GeSiCSn (Pmm2, #25) by r²SCAN → DOS within ~0.2 eV of E$_{F}$ 0.273 states/eV per atom, ⟨v$_{F}$⟩ 8.508 10⁵ m/s
InAlAsSb (Pmm2, #25) by HSE → computed band gap 0.90 eV
CsLiClBr (R3m, #160), at 1.5 GPa by GGA-PBE → electron effective mass m* 0.43 m₀
TaWS$_{4}$, 2D sheet, ε$_{biax}$ = -1.5% in plane by LDA → DOS within ~0.2 eV of E$_{F}$ 0.459 states/eV per atom, elastic strain energy 7.712 meV atom⁻¹, average in-plane stress (tensile positive) -2.734 N/m
bcc Ag by GGA-PBEsol → ⟨v$_{F}$⟩ 13.73 10⁵ m/s, C$_{11}$ 110.1 GPa, C$_{12}$ 120.9 GPa, C$_{44}$ 67.97 GPa
Sr$_{2}$ZrTiO$_{6}$ (P4/mmm, #123), at 3 GPa by GGA-PBEsol → lattice parameter a 5.633 Å, length of lattice vector c 4.018 Å, crystal density 5.343 g/cm³, mean distance to the closest neighbouring atom 2.130 Å, ⟨d⟩ from the Zr site to its 6 NNs 2.040 Å
SnGeSSe (Pmc21), -2% biaxial strain in the (001) plane by rev-vdW-DF2 → elastic strain energy 5.793 meV atom⁻¹, direction-averaged in-plane stress σ$_{ip}$ (positive for tension) -1.917 GPa
CuMg4As3 (P-6m2), at 6 GPa by GGA-PBEsol → average volume per atom 18.3 Å3/atom
HfGePbO$_{6}$ (P2, #3) by GGA-PBE → formation energy per atom -1.70 eV per atom
layered hexagonal AlN (P6$_{3}$/mmc, #194), at 10 GPa by GW (G0W0@PBE) → computed lowest direct band-gap energy E$_{dir}$ 5.341 eV [expt.: AlN (F-43m): smallest direct gap = 5.93 eV (film, spectroscopic ellipsometry)]
rocksalt ZrN (Fm$\bar{3}$m, #225) by GGA-PBEsol → C$_{44}$ 122.6 GPa, Poisson's ratio (Hill) 0.253, polycrystalline longitudinal sound velocity 8.080 km s⁻¹, v$_{t}$ (polycrystal) 4.648 km s⁻¹, Debye temperature derived from elastic moduli 676.5 K [expt.: C44 = 138 GPa (rock salt), Poisson's ratio = 0.25, Debye temperature = 515 K (B1, calorimetric, computed per mole of metal atoms only, low-temperature specific heat)]
AlBNP (P$\bar{6}$m2, #187) by PBE+D3(BJ) → lattice parameter a 3.161 Å, length of lattice vector c 6.477 Å, crystal density 2.453 g/cm³, mean distance to the closest neighbouring atom 1.825 Å, minimum first-shell coordination distance d$_{min}$ of Al 1.825 Å, maximum first-shell bond length around aluminum 1.825 Å
In$_{3}$Al$_{2}$GaP$_{3}$As$_{3}$ (Cm, #8) by GGA-PBE → computed band gap 0.86 eV
Mo$_{10}$Ge$_{3}$Si$_{3}$ (Fmm2, #42), uniaxial [100] strain of -2.4% by GGA-PBE → DOS within ~0.4 eV of E$_{F}$ 0.620 states/eV per atom, elastic strain energy 8.524 meV atom⁻¹, tension-positive uniaxial stress -7.823 GPa
Ga$_{2}$TeSe (R3m, #160), ε$_{biax}$ = -3.6% in the (0001) plane, all other strains zero by PET-OMAD-S+D3(BJ) (machine-learned potential) (remark: without LO-TO splitting) → ω$_{max}$(Γ) 312 cm⁻¹
Pd$_{2}$Ni$_{2}$GeSi$_{3}$ (Pm, #6), (010) plane strained biaxially by -0.75% by LDA → average volume per atom 13.2 Å3/atom
InAl$_{2}$ (P$\bar{3}$m1, #164) by GGA-PBEsol → C$_{44}$ -0.75 GPa
SrPbTi$_{2}$O$_{6}$ (Amm2, #38) by GGA-PBE → computed lowest direct band-gap energy E$_{dir}$ 2.631 eV
Ga$_{4}$AlPAs$_{4}$ (R3m, #160), ε$_{biax}$ = +2% in the (0001) plane, all other strains zero by SevenNet-0+D3(BJ) (machine-learned potential) → elastic strain energy 8.642 meV atom⁻¹, direction-averaged in-plane stress σ$_{ip}$ (positive for tension) 2.985 GPa
CdSnSSe (Pmm2), on the lattice of PbSnSSe by GGA-PBE → mean distance to the closest neighbouring atom 2.743 Å, ⟨d⟩ from the Cd site to its 6 NNs 3.077 Å
zincblende AlP (F$\bar{4}$3m, #216), (110) plane strained biaxially by -2.4% by HSE → computed lowest direct band-gap energy E$_{dir}$ 4.024 eV [expt.: unstrained AlP (F-43m): smallest direct gap = 3.56 eV (300 K)]
CuPt-ordered Ga2AsSb (R3m), +0.8% biaxial strain in the (11-20) plane by GGA-PBEsol → average volume per atom 25.9 Å3/atom
HfZrN2 (P4/mmm) by vdW-DF → formation energy per atom -1.95 eV per atom
TiSnS$_{4}$ (P$\bar{3}$m1, #164) by rev-vdW-DF2 → formation energy per atom -0.96 eV per atom